Calculated properties

We ran PBEsol on Mg$_{3}$Sc in Pm$\bar{3}$m and found that its calculated VBM–CBM gap is 0.00 eV. We ran PBEsol on tetragonal TiCaO$_{3}$ perovskite ((001) biaxial strain, ε = -1.2%) and found that its mean atomic volume is 10.8 A^3/atom. Experiment gives unstrained TiCaO3 (I4/mcm) a volume of 11.76 Å³/atom (298 K, diffraction).